Computed values

PBE+D3(BJ) predicts that ordered W0.75Mo0.25S2 (P-6m2) (+1.2% uniaxial deformation along [0001]) has a wavenumber of the lowest-lying optical phonon at the Brillouin zone centre (negative if imaginary) of 18.88 cm^-1 and a mean electronic dielectric constant ε∞ of 11.69.
optB86b-vdW predicts that CdMnPI (Cm) (remark: doubtful: it includes the strain energy of another functional's geometry) has an E_form of -0.14 eV per atom.
HSE03 predicts that VO2 (I4/m) (under an applied pressure of 10 GPa) has a highest spin moment of any atom of 0.776 μB.
DFT-PBEsol predicts that In3GaPSb3 (Pmm2) has a maximum first-shell P–neighbour separation r_max of 2.606 angstrom.
Buckingham (force field) predicts that TiO2 (P3_221) ((0001) in-plane biaxial strain of +0.8%) has an E_strain of 0.321 meV per atom and a mean in-plane stress (negative in compression) of 0.291 GPa.
PET-MAD-S 1.6+D3(BJ) (machine-learned potential) gives zinc-blende CdTe ((111) in-plane biaxial strain of +3%) (remark: without LO-TO splitting) a highest optical phonon frequency at Γ of 135 cm^-1. When unstrained CdTe (F-43m) is measured, the highest zone-centre phonon is 141 cm⁻¹ (Raman scattering).
DFT-PBE gives ordered TiSi0.5Ge0.5 (Pmmm) a mean density of states in a window of roughly ±0.2 eV centred on EF of 0.610 states/eV per atom.
MACE-MPA-0 (machine-learned potential) predicts that Rb4CuPBr3 (P-6m2) (at 0.5 GPa) has an atomic volume of 41.0 Å³ per atom.
SevenNet-l3i5 (machine-learned potential) predicts that K2PbSnO3 (C2) has a bulk modulus K of 19 GPa.
PET-OMat-S (machine-learned potential) gives NaPtInPb (F-43m) an isotropic aggregate VP of 2.758 km s⁻¹, an isotropic aggregate VS of 1.113 km s⁻¹ and a Debye temperature from elastic wave velocities of 135.2 K.
DFT (LDA) gives CoNi4Si10 (Immm) (+3% uniaxial deformation along [001]) a calculated bandgap energy of 0.00 eV.
DFT-PBE gives HfSiC2 (P6_3mc) a calculated bandgap energy of 1.05 eV.
DFT (r2SCAN) predicts that RuIrO4 (Cmmm) ((010) in-plane biaxial strain of -1.6%) has a mean density of states in a window of roughly ±0.2 eV centred on EF of 0.420 states/eV per atom, an E_strain of 13.59 meV per atom and a mean in-plane stress (negative in compression) of -12.75 GPa.
DFT-PBEsol predicts that Na3Bi2 (C2/c) (+2.4% uniaxial strain along [100]) has an atomic volume of 30.1 Å³ per atom.
EAM (force field) gives TiAl4 (R-3m) an atomic volume of 17.0 Å³ per atom.
TPSS gives Nb2MoReS8 (Pmm2) (remark: doubtful: it includes the strain energy of another functional's geometry) an E_form of -0.90 eV per atom.